Computed values

According to LDA, hexagonal Ni₂In (P6₃/mmc, no. 194) (pressurized to 2 GPa) (remark: doubtful) has a mean density of states in a window of roughly ±0.2 eV centred on EF of 0.639 states/eV per atom.
At the SevenNet-l3i5 (machine-learned potential) level, Na₂TaNbO₆ (R3, no. 146) shows a bulk modulus B0 of 109 GPa.
According to GGA-PBEsol, Zn₂AsI (P6̄m2, no. 187) (pressurized to 1 GPa) has a unit-cell edge length a of 3.859 angstrom, a lattice parameter c of 6.620 angstrom, a ρ_calc of 6.467 g/cm³, a nearest-neighbor distance averaged over all atoms of 2.681 angstrom, a shortest I–neighbor distance in the first coordination shell of 3.011 angstrom and a largest I–ligand distance in the first coordination shell of 3.011 angstrom.
At the r²SCAN level, ErTaC₂ (R3̄m, no. 166) shows a N(EF) of 1.490 states/eV per atom, a Fermi-surface average of vF of 1.017 10⁵ m/s, a spin polarisation near the Fermi level of -90.60 % and a maximum site-projected spin moment of 2.939 μ_B.
In the lab, Pt3Zn (Pm-3m) shows a volume of 14.75 Å³/atom (diffraction). At the GGA-PBEsol level, L12 Pt3Zn (Pm-3m) shows a cell volume per atom of 14.6 Å³ per atom.
At the PBE+D3(BJ) level, W₂Mo₂S₇Se (Pm, no. 6) (-2.4% biaxial strain parallel to (001), zero out-of-plane strain) shows a harmonic average of the effective mass of holes over crystal directions of 0.820 m_e, a strain energy of 19.70 meV per atom and a mean in-plane stress (negative in compression) of -7.601 GPa.
According to GGA-PBEsol, KLiNb2O6 (R3m) has an electron band mass of 1.84 m_e.
As measured, BaO (Fm-3m) has a smallest direct gap of 3.98 eV (NaCl type, single crystal, 2 K, direct gap at X point). At the PBE+D3 level, rock-salt barium oxide shows a calculated minimum direct energy gap of 2.027 eV.
According to LDA, MgZnF4 (Cmmm) (-2.25% biaxial strain in the (001) plane, other dimensions held) has a calculated band gap Eg of 4.96 eV.
At the AM05 level, Zr4V4W3Re (C2/m) (-1% uniaxial strain along [100]) shows a mean density of states in a window of roughly ±0.4 eV centred on EF of 0.920 states/eV per atom, a strain energy of 0.819 meV per atom and a σ_uniaxial (tensile > 0) of -1.639 GPa.
According to GGA-PBEsol, La₄Zr₃O₁₂ (R3̄, no. 148) ((0001)-plane biaxial strain: -1%) has an electron band mass of 1.36 m_e.
At the r²SCAN level, yttrium orthoaluminate (YAlO₃) (I4/mcm, no. 140) (remark: without LO-TO splitting) shows a highest-frequency Γ mode without LO–TO splitting of 804 1/cm.
According to GGA-PBEsol, CsKH₂ (R3̄m, no. 166) (lattice parameters set to CsRbH₂ values) has a nearest-neighbor distance averaged over all atoms of 2.999 angstrom and a mean distance between the potassium site and the 6 closest atoms of 2.950 angstrom.
At the GGA-PBE level, a freestanding sheet of bismuth telluride (Bi₂Te₃) shows an electron band mass of 0.09 m_e.
According to r²SCAN, lanthanum metaphosphate (LaP₃O₉) (C222₁, no. 20) (remark: doubtful) has an electron band mass of 7.19 m_e.
Experiment gives MgB2 (P6/mmm) a volume of 9.68 Å³/atom (diffraction). At the GGA-PBEsol level, hexagonal magnesium diboride shows a cell volume per atom of 9.5 Å³ per atom.